Calculated properties

The point defect v(La)^× in La2RuPt3As4 [P-4m2] (30-atom simulation cell) was studied in SCAN+rVV10, where its density of states within about 0.4 eV of the Fermi level equals 0.519 states/eV per atom.

Within PBEsol, the (100) surface plane of HfFeGe [I4/mmm] (3.7 Å thick film) is found to have a work function of 4.4 eV.

Within HSE06, the (11-20) surface of Mg2HgZn2Se5 [R3m] (4.1 Å film) is found to have an electron affinity of 3.3 eV.

In the lab, undoped HfS1.6Se0.4 (alloy, P-3m1) shows a band gap of 1.73 eV (300 K, optical absorption edge). Within HSE06+D3(BJ), the point defect As(S) (site 6 of 8) in ordered HfS1.6Se0.4 [P3m1] (1 in every 24 substituted) is found to have a calculated widest gap near the Fermi level of 0.606 eV and a calculated gap between filled and empty levels of 0.000 eV.

Within r²SCAN+D4, the (100) surface of FrCuO [Cmcm] (12.2 Å film) is found to have a calculated smallest direct gap of 0.842 eV.

Within r²SCAN+SOC, the point defect In(Sn) in Y4SnBi2 [I-42d] (1 in every 4 substituted) (remark: doubtful: it includes the strain energy of another functional's geometry) is found to have a substitution energy of 0.6 eV.

Within PET-OMat-S (machine-learned potential), the point defect Ca(In)^× (6-fold site) in CaPd6In6 [C2/m] (26-atom supercell, referenced to the pure elements) is found to have a formation energy of 0.0 eV.

Ga5SnP2As2Sb2 [Cm] (far pair) was studied in r2SCAN, where its lattice constant a equals 11.49 Å, its lattice constant b equals 8.489 Å, its lattice constant c equals 13.62 Å and its shortest distance between the two Sn atoms equals 5.724 Å.

The (100) surface of BaSO4 [Pnma] (13.3 Å film) was studied in r2SCAN, where its ionization potential equals 5.3 eV.

Within PBEsol+DMFT, Ru2Ga [P2_1/m] is found to have a largest lasting moment of a d shell in the paramagnet of 0.133 μB, a largest instantaneous moment of a d shell of 1.583 μB and a mass enhancement of the quasiparticles of 1.200.

TaRhCuNi3 [R3m] was studied in r2SCAN, where its formation energy equals -0.2 eV per atom.

A thin film exposing the (110) face of Al2Se3 (thickness ≈ 7 Å, S substituted for the outermost Se) was studied in HSEsol, where its calculated smallest direct gap equals 3.369 eV.

The point defect W(Mo) (next to 5 Se and 1 Te) in NbMo3Se7Te [P1] (1 in every 6 substituted) was studied in mBEEF (remark: doubtful: it includes the strain energy of another functional's geometry), where its substitution energy equals 0.4 eV.

P substituting for As in In3AlAsSb3 [P3m1] (1 in 4) was studied in BEEF-vdW, where its substitution energy equals 0.2 eV.

Within PBEsol, the (100) surface of Ru2ZnO6 [P42/mnm] (9.1 Å film) is found to have a surface energy of 1.2 J/m².

Within v2-sregTM, a thin film exposing the (110) face of Hf5In3 (~11 Å slab cut parallel to the {100} planes of the cubic parent structure) is found to have a density of states within about 0.2 eV of the Fermi level of 1.002 states/eV per atom.

Within r2SCAN, the point defect v(Si)^× (site 3 of 4) in Ge2Si [Pmm2] (48-atom simulation cell) is found to have a mean outward shift of the defect site's first shell of neighbours of -0.194 Å and a largest shift of a host atom of 0.293 Å.

Within r2SCAN, the point defect Li(Co) in Ta2Co [I4/mcm] (1 in every 8 substituted) is found to have a lattice constant a of 6.095 Å, a lattice constant c of 4.959 Å, a mean distance from the doped site to its 10 nearest neighbours of 2.608 Å and a change in volume per atom of 0.345 %.

Within HSE06, the (100) surface plane of ordered Mg0.2Hg0.4Zn0.4Te [Imm2] (4.4 Å thick film) is found to have a calculated smallest direct gap of 2.261 eV.

Within LDA, the (110) surface plane of Ru2ZnAl3 [P4/mmm] (8.8 Å thick film) is found to have a density of states within about 0.2 eV of the Fermi level of 0.381 states/eV per atom.

Within optPBE-vdW, the point defect Sc(Nb) in NbW5Mo2 [I4/mmm] (1 in every 4 substituted) (remark: doubtful: it includes the strain energy of another functional's geometry) is found to have a substitution energy of 0.6 eV.

Within PBEsol, the (110) surface plane of Ti3Cu2 [I4/mmm] (6.5 Å thick film) is found to have a work function of 4.4 eV.

Within MACE-MPA-0 (machine-learned potential), Ir4Sb3AsTe4 [P1] is found to have a formation energy of -0.4 eV per atom.

Lu substituting for Hf in MnHfF6 [R-3] (1 in 4) was studied in r2SCAN, where its mean distance from the doped site to its 6 nearest neighbours equals 2.125 Å.

TiCo2Al2 [I4mm] was studied in r²SCAN+rVV10, where its calculated band gap equals 0.0 eV.

Within r²SCAN+D3(BJ), a neutral Na interstitial in RbNaIrF6 [P312] (27-atom cell) is found to have a net spin moment of the cell of 2 μB and a largest spin moment on one atom of 0.404 μB.

Within r2SCAN, the point defect Pt(W) in WAs2 [C2/m] (1 in every 12 substituted) is found to have a lattice constant a of 9.065 Å, a lattice constant b of 3.438 Å, a lattice constant c of 7.651 Å, a mean distance from the doped site to its 11 nearest neighbours of 2.909 Å and a change in volume per atom of 1.347 %.

MgAs2 [I4_122] was studied in HSE06, where its calculated widest gap near the Fermi level equals 1.553 eV and its calculated gap between filled and empty levels equals 1.553 eV.

Within r2SCAN, the point defect Zr(Ti) in Cu3Au-type TiPt3 (1 in every 8 substituted) is found to have a lattice constant a of 3.934 Å, a mean distance from the doped site to its 12 nearest neighbours of 2.818 Å and a change in volume per atom of 1.035 %.

Ru3GaAl2 [Cmmm] was studied in LDA (remark: doubtful: it includes the strain energy of another functional's geometry), where its formation energy equals -0.5 eV per atom.

Within HSE06, the (111) surface plane of CmO2 [Fm-3m] (9.3 Å thick film) (remark: doubtful) is found to have a calculated band gap of 0.0 eV.

Within r2SCAN, TiPdIn [P-62m] (remark: doubtful; without LO-TO splitting) is found to have a highest zone-center phonon frequency of 227 cm⁻¹.